Simulation summary

PBEsol gives Mg4O8SiSn (space group F-43m) a formation energy of -2.54 eV per atom.
revPBE gives CNi2Zn (space group Fm-3m) a formation energy of 0.84 eV per atom.
r2SCAN gives O5SnW (space group Cc) (-1% uniaxial strain parallel to [010]) a volume of 12.0 Å³ per atom.
SCAN predicts that Ba2LaNbO6 (space group P4/mmm) has a volume of 16.7 Å³ per atom. Experiment gives Ba2LaNbO6 (C2/m) a volume of 16.10 Å³/atom (diffraction).